DFT results

Formula & Symmetry & System & Theory & Remark & Result & measured \\
\hline
Al$_4$CuPtRh$_2$ & C222 & - & MACE-MPA-0 (machine-learned potential) & - & lowest optical phonon at the zone centre (negative if imaginary) 71.23 cm⁻¹ & - \\
Te$_2$O$_3$F$_2$ & P$\bar{1}$ & - & r²SCAN+D3(BJ) & doubtful & lattice constant a 5.108 Å & a = 5.153, b = 6.257, c = 6.888 Å (single crystal, single-crystal X-ray diffraction, on the paper's own axes) \\
MgAu$_2$ZnSn & P3m1, no. 156 & - & HSE06 hybrid DFT & - & formation energy -0.31 eV per atom & - \\
Hf$_4$SiC$_2$As & P$\bar{6}$m2 & - & GGA-PBEsol & - & phonon-limited resistivity at 300 K 24.5 μΩ cm & - \\
chalcopyrite AgInS2 & I-42d & +1% uniaxial strain along [100] & HSE06 hybrid DFT & without LO-TO splitting & highest zone-center phonon 330 cm⁻¹ & - \\
Ti3N4 & C2/m & - & MACE-MPA-0 (machine-learned potential) & - & shear modulus (Hill average) 136.7 GPa; Young's modulus (Hill average) 335.8 GPa; Poisson's ratio (Hill average) 0.228; longitudinal speed of sound in a polycrystal 9.396 km/s; transverse speed of sound in a polycrystal 5.575 km/s; elastic Debye temperature 832.4 K & - \\
W$_2$Ta & Cmme & - & LAK & - & density of states within about 0.2 eV of the Fermi level 0.543 states/eV per atom & - \\
MgAu$_2$SiTe$_4$ & I$\bar{4}$ & - & GGA-PBEsol & - & lattice constant a 6.199 Å; lattice constant c 12.45 Å; density 6.642 g/cm³; mean distance to the nearest neighbour 2.623 Å & - \\
Pd$_2$VTiSi$_4$ & P4/mmm & - & HSE06 hybrid DFT & - & lowest optical phonon at the zone centre (negative if imaginary) 59.76 cm⁻¹ & - \\
TaNbPd2 & P4/mmm & - & r²SCAN+SOC & - & formation energy -0.29 eV per atom & - \\
CoTa$_5$ & Cmmm & - & EAM (force field) & without LO-TO splitting & highest zone-center phonon 176 cm⁻¹ & - \\
PdNi$_2$Pt$_6$Co$_3$ & P$\bar{1}$ & - & GGA-PBEsol & - & mean distance from Pd to its 12 nearest neighbours 2.688 Å & - \\
Zn$_3$Sn$_2$O$_5$ & R3m & - & GGA-PBEsol & - & volume 14.0 Å³ per atom & - \\
ZnMg$_3$O$_4$ & Pm$\bar{3}$m & [111] axis strained uniaxially by -3% & r²SCANh & - & theoretical band gap 4.08 eV & - \\
TaLaMg$_2$O$_6$ & P2$_1$/c & - & r2SCAN meta-GGA & - & density 6.241 g/cm³; mean distance to the nearest neighbour 2.025 Å; lattice constant a 5.454 Å; lattice constant b 5.646 Å; lattice constant c 9.699 Å; β of the conventional cell 124.2 ° & - \\
Sr2SeH2 & I4/mmm & - & r²SCAN-L & - & volume 20.1 Å³ per atom & - \\
PbGe$_8$C & R3m & - & GFN1-xTB (tight binding) & - & volume 23.4 Å³ per atom & - \\
Li3VSe4 & P-43m & - & GGA-PBEsol & - & electron effective mass 1.97 electron masses & - \\
Pt2Mo-type Ni$_2$Mo & - & - & WC & - & density of states within about 0.2 eV of the Fermi level 0.708 states/eV per atom; mean Fermi velocity 3.845 10⁵ m/s & - \\
GaNi$_2$Cu$_2$Zr & Imm2 & ε$_{biax}$ = -1% in the (001) plane & r2SCAN meta-GGA & - & lowest optical phonon at the zone centre (negative if imaginary) 74.87 cm⁻¹ & - \\
Cu$_3$Ru$_3$W$_2$ & Amm2 & - & PET-OMAD-S (machine-learned potential) & without LO-TO splitting & highest zone-center phonon 263 cm⁻¹ & - \\
GaZn$_3$Ca & I4mm & - & PET-OMat-S (machine-learned potential) & - & volume 19.5 Å³ per atom & - \\
zinc-blende gallium nitride & F$\bar{4}$3m & uniaxially strained by +3% along [111], zero transverse strain & WC & - & energy relative to the unstrained cell 12.23 meV/atom; uniaxial stress, positive in tension 11.11 GPa & - \\
SrZrO$_3$ (strontium zirconate) & R$\bar{3}$c & - & GGA-PBEsol & - & theoretical band gap 3.70 eV & - \\
ZrTe (zirconium monotelluride) & P$\bar{6}$m2 & ε$_{biax}$ = +0.8% in the (10$\bar{1}$0) plane & r2SCAN meta-GGA & - & lowest optical phonon at the zone centre (negative if imaginary) 191.7 cm⁻¹ & - \\
Ta$_2$YLaO$_8$ & C2 & - & r2SCAN meta-GGA & doubtful & electron effective mass 1.34 electron masses & - \\
Fe6In5Pb & Immm & - & r2SCAN meta-GGA & - & volume 18.8 Å³ per atom & - \\
SrB2PtO6 & R-3 & - & PET-MAD-S 1.6 (machine-learned potential) & - & volume 11.6 Å³ per atom & - \\
PdPt$_3$ & I4/mmm & under biaxial strain of +3% in the (001) plane, other dimensions fixed & r2SCAN meta-GGA & - & lowest optical phonon at the zone centre (negative if imaginary) 88.73 cm⁻¹ & - \\
Pt$_2$Ru$_4$WTa & C2/m & - & GGA-PBEsol & - & phonon-limited resistivity at 300 K 17.0 μΩ cm & - \\
Al$_2$GaP$_3$ & Imm2 & ε$_{biax}$ = +1% in the (001) plane & RS-DDH & - & theoretical band gap 2.11 eV & - \\
CrN2 & P63/mmc & - & PET-OMat-S (machine-learned potential) & without LO-TO splitting & highest zone-center phonon 1159 cm⁻¹ & - \\